When monoclinic Zn4HgS2Te3 (Cm) is calculated with MACE-MPA-0 (machine-learned potential), the lowest zone-centre optic mode frequency (negative when imaginary) is 24.98 cm^-1.
We ran HSE03 on W3Ir2Ni (P4/mmm) and found that its C33 is 520.9 GPa, its C44 is 212.6 GPa, its Poisson's ratio νH in the Hill approximation is 0.274, its aggregate compressional wave velocity VP is 5.437 km/s, its speed of sound (shear waves, polycrystal) is 3.032 km/s and its Debye temperature (elastic) is 414.8 K.
When rhombohedral Lu2TeS (R-3m) is calculated with SCAN+rVV10, the enthalpy of formation is -1.66 eV/atom.
When Cu2MoCl6 (R-3) is calculated with r2SCAN+rVV10, the mean atomic volume is 21.4 Å³/atom.
We ran r2SCAN+rVV10 on orthorhombic C4H16Cl6N2Pt (Immm) (-0.8% uniaxial strain along [100]) (remark: doubtful) and found that its electron effective mass m* is 1.57 m₀.
When IrCu3Al6 (P3m1) is calculated with r2SCAN-L, the mean atomic volume is 15.0 Å³/atom.
We ran SevenNet-0+D3(BJ) (machine-learned potential) on triclinic C11H20N2O3 (P1) and found that its mean atomic volume is 8.1 Å³/atom. As measured, C11H20N2O3 (P1) has a volume of 8.64 Å³/atom (298 K, diffraction).
We ran HSE06 hybrid DFT on tetragonal strontium stannate and found that its mean atomic volume is 13.2 Å³/atom. As measured, SrSnO3 (Pnma) has a volume of 13.13 Å³/atom (diffraction).
We ran r2SCAN meta-GGA on hexagonal Sc3GeN2 (P6_3/mmc) (at 1.5 GPa) and found that its mean atomic volume is 13.9 Å³/atom.
When tetragonal Fe2Ni9Ge (P4/mmm) is calculated with r2SCAN meta-GGA, the lattice parameter a is 3.523 Å, the lattice parameter c is 10.57 Å, the D_calc is 9.022 g/cm³ and the average nearest-neighbor distance is 2.478 Å.
When BaAl2O4 (P6322) (-1.2% uniaxial strain along [0001]) is calculated with r2SCAN meta-GGA, the elastic strain energy is 1.502 meV per atom and the axial stress under uniaxial loading (tensile positive) is -2.472 GPa.
We ran r2SCAN meta-GGA on orthorhombic SrFeN2 (Cmce) (+2.25% biaxial strain in the (100) plane) and found that its lattice parameter a is 5.437 Å, its unit-cell parameter b is 11.22 Å, its lattice parameter c is 7.521 Å, its D_calc is 4.965 g/cm³, its average nearest-neighbor distance is 1.967 Å and its minimum first-shell coordination distance d_min of Fe is 1.739 Å.
We ran r2SCAN meta-GGA on Pb4Sn3S6Se (Cm) (-2% uniaxial strain along [010]) and found that its mean atomic volume is 26.3 Å³/atom.
We ran GGA-PBEsol on trigonal Sr3Mg2Ag2Bi4 (P-3m1) (-1.2% biaxial strain in the (0001) plane) and found that its elastic strain energy is 3.055 meV per atom and its mean in-plane stress σ∥ (positive = tensile) is -1.351 GPa.
When tetragonal ZrNbSi2Bi2 (P4mm) is calculated with GGA-PBEsol, the mean atomic volume is 20.0 Å³/atom.
When orthorhombic BaAg2MnS4 (I222) is calculated with GGA-PBEsol, the net spin moment is 0.39 Bohr magnetons per atom.
When tetragonal La2Pt2Pd2P3 (I-4m2) is calculated with optB88-vdW (remark: doubtful: it includes the strain energy of another functional's geometry), the enthalpy of formation is -1.16 eV/atom.
We ran r2SCAN meta-GGA on monoclinic Sr2WAgO6 (C2/m) (+3.6% uniaxial strain along [001], other dimensions held) and found that its electronic DOS in a window of about ±0.2 eV centered on the Fermi energy is 0.331 states/eV per atom, its elastic strain energy is 11.32 meV per atom and its axial stress under uniaxial loading (tensile positive) is 7.328 GPa.
When rhombohedral Ag2TeBr6 (R-3) is calculated with rev-vdW-DF2 (remark: without LO-TO splitting), the highest-frequency Γ mode without LO–TO splitting is 177 cm^-1.
When trigonal Cd7ZnS6Se2 (P3m1) is calculated with TPSS, the direction-averaged hole mass mh (harmonic mean) is 0.432 m₀.
We ran GGA-PBEsol on double perovskite Sr2CoNbO6 (Fm-3m) (remark: doubtful) and found that its direction-averaged hole mass mh (harmonic mean) is 2.915 m₀.
We ran HLE17 on tetragonal Ba2Cu2ZnO2S2 (I4/mmm) and found that its direction-averaged hole mass mh (harmonic mean) is 1.016 m₀.
When rhombohedral PdCo2Si4 (R-3m) is calculated with MACE-MPA-0 (machine-learned potential) (remark: without LO-TO splitting), the highest-frequency Γ mode without LO–TO splitting is 358 cm^-1.
When triclinic MnSeSN3Cl2 (P-1) is calculated with MACE-MPA-0 (machine-learned potential) (remark: doubtful: it includes the strain energy of another functional's geometry), the enthalpy of formation is 0.03 eV/atom.
When trigonal ZrMo2Se2Te4 (P3m1) is calculated with rVV10, the mean atomic volume is 27.0 Å³/atom.
We ran PET-OMAD-S (machine-learned potential) on hexagonal BaAg2Ga3 (P6/mmm) and found that its mean atomic volume is 20.6 Å³/atom.
We ran mBEEF on tetragonal HfTi5Ge4 (P4/m) and found that its enthalpy of formation is -0.68 eV/atom.
When tetragonal Mn2AgSnTe4 (I-42m) is calculated with GGA-PBEsol, the enthalpy of formation is -0.01 eV/atom.
We ran SOGGA on monoclinic sodium tin trichloride (Pm) and found that its mean atomic volume is 31.9 Å³/atom.
When V4CrNi3 (P4/mmm) is calculated with GGA-PBEsol, the mean atomic volume is 11.8 Å³/atom.
When cubic Ti7Te (Fm-3m) (at 3 GPa) is calculated with GFN1-xTB (tight binding), the mean atomic volume is 17.8 Å³/atom.
We ran DFT-LDA on hexagonal ZrNbP2 (P-6m2) (at 5 GPa) and found that its mean atomic volume is 16.0 Å³/atom.